Computed values

GGA-PBE run on Sn4Au3CuMg4 (space group P-43m) finished: mean atomic volume = 22.3 A^3/atom
MACE-MPA-0+D3(BJ) (machine-learned potential) run on silica (SiO2) (space group P6_322) finished: mean atomic volume = 15.7 A^3/atom [experiment: SiO2 (P3221): volume 13.03 Å³/atom (diffraction)]
r²SCAN run on t-hafnium oxide finished: mean atomic volume = 11.1 A^3/atom [experiment: HfO2 (P21/c): volume 11.53 Å³/atom (diffraction)]
DFT-LDA run on MnP-type nickel germanide finished: mean atomic volume = 12.7 A^3/atom [experiment: volume 13.40 Å³/atom (diffraction)]